GeSiS3 (P21/c), (100) surface / r2SCAN+rVV10 / VBM depth below vacuum 6.1 eV
zinc-blende BeTe / hybrid DFT (HSE06) / valence-band N_v*K* at the HSE06 level 2.2 / hole mass m_h along the lowest-mass direction with the HSE06 hybrid functional 0.37 mₑ / m_h* in the heaviest direction (HSE06) 0.37 mₑ / HSE06 minimum direct VB1–VB2 splitting near the VBM 0.00 eV / assured HSE06 complexity factor for holes 2.2 / assured m*_DOS,h (HSE06) 0.63 mₑ
Pb2Bi2Te5 (P-3m1), neutral V_Te center / r2SCAN+rVV10 / net magnetic moment of the vacancy supercell relative to the pristine supercell 0.00 μ_B
Hf4BN2 (C2/m), (101) surface / DFT (r2SCAN) / E_surf 1.9 J m-2
CaZn31O16Se16 (C2) / r2SCANh / calculated band-gap energy 1.8 eV
CdZnGe2P4(121) surface (I-4) / DFT (r2SCAN) / E_surf 0.8 J m-2
Cd2ZnSe3 (Imm2) / hybrid DFT (HSE06) / calculated minimum direct band gap 1.71 eV / calculated band gap in the presence of spin-orbit coupling 1.59 eV; vs measured: Cd2ZnSe3 (alloy, P63mc): band gap 1.99 eV (295 K, photoluminescence)
Hf6C5 (C2/m), neutral V_C center / r2SCAN with the RPA's correction / vacancy formation energy for the most electronegative species with RPA correction 2.34 eV
CaWO4 (I41/a), start: r²SCAN / G₀W₀@r2SCAN / minimum direct gap from r²SCAN-based G₀W₀ 6.57 eV / minimum direct gap minus fundamental gap from G0W0 on top of r2SCAN 0.00 eV
In3Se (R-3m) / r2SCAN+rVV10 / compression modulus 42 GPa
NiAl15W8O48 (C2) / hybrid DFT (HSE06) / cell volume per atom 9 A^3/atom
Sn5V3O12F (P63/m) / DFT (r2SCAN) / net magnetization 0.0 Bohr magnetons per atom
ErCuW2O8 (P2/c) / DFT (r2SCAN) / heat of formation -2.5 eV atom⁻¹
Cu2GaTe3 (Cc) / DFT (r2SCAN) / cell volume per atom 26 A^3/atom
Ag2Ga2SeS3 (C2), Mg on Ga's site / r2SCAN, against HSE06's band edges / acceptor ionization energy 0.09 eV / energy separation between the deepest defect level and the nearest band edge 0.09 eV
CIPS (CuInP2S6), (113) surface plane / DFT (r2SCAN) (remark: perhaps lowered by a distortion) / E_surf 0.3 J m-2
Ir2NiSi (I4/mcm) / DFT (r2SCAN) / cell volume per atom 13 A^3/atom
NiSO4 (Cmcm) / r2SCAN+rVV10 / site magnetic moment (max.) 1.68 μ_B / net magnetization 0.00 T / E(lowest non-FM order) − E(FM) -17 meV per magnetic atom; vs measured: ordered moment 2.1 μB (CrVO4 type, for Ni, neutron diffraction)
InAsTe3 (P21/m), (001) surface / DFT (r2SCAN) / E_surf 0.0 J m-2
Sm8Pd7SnSb16 (I-4m2), spin-unpolarized / DFT (r2SCAN) / mass per unit volume 8.53 g/cc / DOS at the Fermi level 0.435 per eV per atom
InIBr (C2) / an optimally tuned hybrid (PBE-based) / tuned fraction of short-range exact exchange 42.7 % / Wannier function spread (tuning orbital) 2.22 Å²
HfTi2N4 (Cmcm), S_i center / DFT (r2SCAN) (remark: with the framework broken) / single-atom sulfur binding energy in the host -3.54 eV
La2Cu2Al (Immm) / DFT (r2SCAN) / cell volume per atom 22 A^3/atom
Mg18Hg17GeS36 (C2) / r2SCANh / calculated band-gap energy 1.1 eV
ErAlGeO5 (Pbam) / DFT (r2SCAN) / shear modulus μ 111 GPa / E 282 GPa
SbTe16Se7O56 (Cm) / HSE06+D3 / net magnetization 0.0 Bohr magnetons per atom
orthorhombic LiMgN(011) surface / DFT (r2SCAN) / VBM depth below vacuum 3.3 eV
MgAl2SiN4 (Pmn21), (210) surface / r2SCAN+rVV10 / E_vac − E_VBM (semilocal DFT) 6.16 eV / electron affinity E_ea calculated with a semilocal XC functional 1.28 eV
Rb2Zn3S4 (Ibam) / the study of doping limits (r2SCAN, against HSE06's band edges) / n-type doping limit below the conduction band minimum 0.74 eV / p-type doping limit relative to the valence band maximum 0.55 eV
SrSiN2 (P2_1/c) / HSE06 with spin-orbit coupling where it matters, at 300 K / m*_DOS,e (HSE06) 0.43 mₑ
TbFeSi (P4/nmm) / DFT (r2SCAN) / average formation energy E_f for a vacancy set 1.75 eV
Ti2Be2Ga (P4/mbm), (100) surface / DFT (r2SCAN) / work function 3.6 eV